Calculated properties

DFT (PBEsol) predicts that ReCrO6 (P4mm) has a volume per atom of 13 Å^3/atom.
DFT (PBEsol) predicts that Zr4Ti3N7 (C2/m) (-2% biaxial strain in the (001) plane) has a longest Ti bond length in the first coordination shell of 2.197 Å and a lattice strain perpendicular to the (001) planes of 1.494 %.
DFT (PBE) predicts that AlB2N3 (Cm) (+1% uniaxial strain along [001]) has a static relative permittivity of 9.
DFT (PBE) predicts that AgSbTi2O6 (R3) ((0001)-plane biaxial strain: -1.5%) has a lattice strain perpendicular to the (0001) planes of 1.382 %.
DFT (PBE) gives HfTi6C7 (R-3m) (at 4 GPa) a near-Fermi-level density of states (DOS, window half-width ≈ 0.4 eV) of 0.162 states/eV per atom.
DFT (PBEsol) predicts that Al3GaO6 (R-3) (+2% (0001) biaxial strain, out-of-plane dimension fixed) has a mean NN distance of 1.893 Å, a smallest first-neighbour distance of aluminum of 1.870 Å and a longest Al bond length in the first coordination shell of 2.023 Å.
WC gives stishovite (silica) (remark: doubtful: it includes the strain energy of another functional's geometry) a ΔHf of -2.8 eV per atom. Measurements on it find a formation enthalpy of -874.4 kJ/mol (stishovite, 298 K).
TPSS predicts that TiHfPb2O6 (P4mm) has a hole conductivity effective mass (directional harmonic mean) of 0.508 m0.
DFT (PBE) gives AlBN2 (P3m1) ((0001)-plane biaxial strain: -4.5%) a computed band-gap energy of 3.4 eV.
DFT (PBE) predicts that Ti3SrPb2O9 (Cmmm) (at p = 4 GPa) has a volume per atom of 12 Å^3/atom.
r2SCAN+D4 predicts that arsenic triselenide (As2Se3) (C2/m) has a volume per atom of 24 Å^3/atom. In experiments on it, the volume is 23.13 Å³/atom (diffraction).
GLLB-SC gives CdKCO3F (P-6m2) a conduction-band effective mass of 0.50 m0.
DFT (r2SCAN) predicts that indium niobate (InNbO4) (Cmmm) (remark: doubtful: it includes the strain energy of another functional's geometry) has a ΔHf of -2.5 eV per atom.
DFT (PBE) predicts that Al3In2Sc3N8 (Cm) ((010)-plane biaxial strain: +0.75%) has a longest In bond length in the first coordination shell of 2.379 Å and a lattice strain perpendicular to the (010) planes of -0.653 %.
PET-MAD-S 1.6 (machine-learned potential) predicts that LaGaO3 (Imma) (-0.75% biaxial strain in the (010) plane) has a strain energy Es of 1.317 meV/atom and an average in-plane stress (tensile positive) of -2.416 GPa.
rSCAN predicts that cubic CsO4Cl ((111)-plane biaxial strain: +3.6%) has a computed band-gap energy of 6.0 eV.
DFT (PBE) gives a sheet of HfVSSe3 a near-Fermi-level density of states (DOS, window half-width ≈ 0.2 eV) of 0.448 states/eV per atom, a spin polarization P close to the Fermi level of 78.37 % and a maximum local spin moment of 1.258 μB.
DFT (PBE) predicts that FeMnP8 (Cc) has a magnetic moment per atom of 0.1 Bohr magnetons per atom.
SCAN gives Zn4SeTe3 (P3m1) (remark: doubtful: the cell isn't fully relaxed) a ΔHf of -0.5 eV per atom.
DFT (PBE) predicts that chalcopyrite magnesium silicon phosphide (remark: without LO-TO splitting) has a top zone-centre optical mode of 465 cm^-1.
PET-OMAD-S (machine-learned potential) gives silver sulfide bromide (Ag3SBr) (R32) a softest optical mode frequency at q = 0 (negative if unstable) of -44.89 cm^-1.
PBE+U predicts that MnAgKO2 (Ama2) has a maximum local spin moment of 4.460 μB.
PET-MAD-S 1.6 (machine-learned potential) gives TaYC2 (R-3m) (remark: without LO-TO splitting) a top zone-centre optical mode of 647 cm^-1.
PBE0 predicts that TiZrCa2O6 (P4/mmm) (same cell size and shape as Pb2ZrTiO6) has a computed smallest valence-to-conduction band gap at the same k-point of 4.730 eV.